First-principles data

1. Sr3Fe2O4I2 in I4/mmm: PET-OMat-S (machine-learned potential) (remark: without LO-TO splitting) highest optical phonon frequency at Γ 465 cm^-1
2. ordered GeS₀.₃₇₅Se₀.₅Te₀.₁₂₅ in P4/mmm: PET-OMat-S (machine-learned potential) (remark: without LO-TO splitting) highest optical phonon frequency at Γ 220 cm^-1
3. In₃SiSn₄ in Cmmm: PET-OMAD-S (machine-learned potential) (remark: doubtful; without LO-TO splitting) highest optical phonon frequency at Γ 180 cm^-1
4. HgZn3Se3Te in Imm2: Stillinger-Weber (force field) (remark: without LO-TO splitting) highest optical phonon frequency at Γ 314 cm^-1
5. ordered In₀.₅Ga₁.₅NAs in R3m: SevenNet-0 (machine-learned potential) (remark: without LO-TO splitting) highest optical phonon frequency at Γ 499 cm^-1
6. CaCoAuSi2 in I-4m2: HSE (remark: without LO-TO splitting) highest optical phonon frequency at Γ 407 cm^-1
7. NiHgC6N6 in Fm-3m: GGA-PBEsol (remark: without LO-TO splitting) highest optical phonon frequency at Γ 2276 cm^-1
8. RhNb₂ in Fmmm: HISS (remark: without LO-TO splitting) highest optical phonon frequency at Γ 230 cm^-1
9. CdSr2IrO5 in Immm: SevenNet-0 (machine-learned potential) (remark: without LO-TO splitting) highest optical phonon frequency at Γ 685 cm^-1
10. InZnPSe in R3m: BLYP (remark: without LO-TO splitting) highest optical phonon frequency at Γ 299 cm^-1
11. Bi₄ScY₃O₁₂ in Pm: MACE-MPA-0 (machine-learned potential) (remark: without LO-TO splitting) highest optical phonon frequency at Γ 562 cm^-1
12. ordered Ta₁.₅Nb₀.₅W in Cmmm: PET-OMat-S (machine-learned potential) (remark: without LO-TO splitting) highest optical phonon frequency at Γ 210 cm^-1
13. CuMgBa₆ in I4/mmm: HSE (remark: without LO-TO splitting) highest optical phonon frequency at Γ 158 cm^-1
14. CuAgSeO₄ in I4̄: rVV10 (remark: without LO-TO splitting) highest optical phonon frequency at Γ 653 cm^-1
15. B1 TlCl: MS2 (remark: without LO-TO splitting) highest optical phonon frequency at Γ 74 cm^-1; vs experimental value: TlCl (Pm-3m): zone-centre TO phonon 63 cm⁻¹ (infrared reflectivity oscillator fit)
16. ZnTa₂C in R3̄m: PET-OMAD-S (machine-learned potential) (remark: without LO-TO splitting) highest optical phonon frequency at Γ 698 cm^-1
17. rhombohedral perovskite NbKO₃, (101̄0) biaxial strain, ε = -1%: GGA-PBEsol (remark: without LO-TO splitting) highest optical phonon frequency at Γ 583 cm^-1; vs experimental value: unstrained NbKO3 (R3m): highest zone-centre phonon 600 cm⁻¹ (A1(TO) frequency)
18. C₇H₄F₂Se in P2₁/m: r2SCAN+D3(BJ)-ATM (remark: without LO-TO splitting) highest optical phonon frequency at Γ 3189 cm^-1
19. IrPbBaGe₂ in I4mm: SevenNet-l3i5 (machine-learned potential) (remark: without LO-TO splitting) highest optical phonon frequency at Γ 192 cm^-1
20. Ir₂VTa₃ in Fmm2: PET-OMat-S (machine-learned potential) (remark: without LO-TO splitting) highest optical phonon frequency at Γ 252 cm^-1
21. AuSb₂ in Fm3̄m: r2SCAN+D4 (remark: without LO-TO splitting) highest optical phonon frequency at Γ 99 cm^-1
22. GeH3Cl in Cmc21, at 4 GPa: rVV10 (remark: without LO-TO splitting) highest optical phonon frequency at Γ 2202 cm^-1
23. Ti4AlGeC2 in P-6m2: GGA-PBEsol (remark: without LO-TO splitting) highest optical phonon frequency at Γ 657 cm^-1
24. SnPdHf₆ in P3: PET-OMAD-S (machine-learned potential) (remark: without LO-TO splitting) highest optical phonon frequency at Γ 190 cm^-1